Compound, Space group, System, expt., Functional, Remark, Result
monoclinic SiGe5N8, Pm, +0.75% equibiaxial strain in (010), -, HSE06@PBE, -, computed band gap 3.85 eV
B2NP, P3m1, -0.5% uniaxial strain along [1-100], -, MACE-MPA-0 (machine-learned potential), -, lowest ω_opt(Γ) (< 0 if imaginary) 269.8 1/cm
zinc-blende SnGe, -, -, -, PBE, doubtful, "near-Fermi-level density of states (DOS, window half-width ≈ 0.2 eV) 0.040 states/eV per atom"
Mg2Sr Laves phase, -, at the lattice parameters of BaMg2, -, MACE-MPA-0 (machine-learned potential), -, lowest ω_opt(Γ) (< 0 if imaginary) 53.85 1/cm
hcp lanthanum, P63/mmc, -, La (Fm-3m): volume = 37.13 Å³/atom (diffraction), PET-OMat-S (machine-learned potential), -, volume 37.6 Å³ per atom
Sc3In2Ga3, P-6m2, -, -, PET-OMat-S (machine-learned potential), -, heat of formation -0.34 eV atom⁻¹
alpha-AgF2, Pbca, -3% uniaxial strain along [100], unstrained AgF2 (Pbca): volume = 13.80 Å³/atom (diffraction), r²SCAN+D3(BJ), -, volume 13.5 Å³ per atom
double perovskite InCuCs2Br6, -, -, -, PBE, -, computed band gap 0.00 eV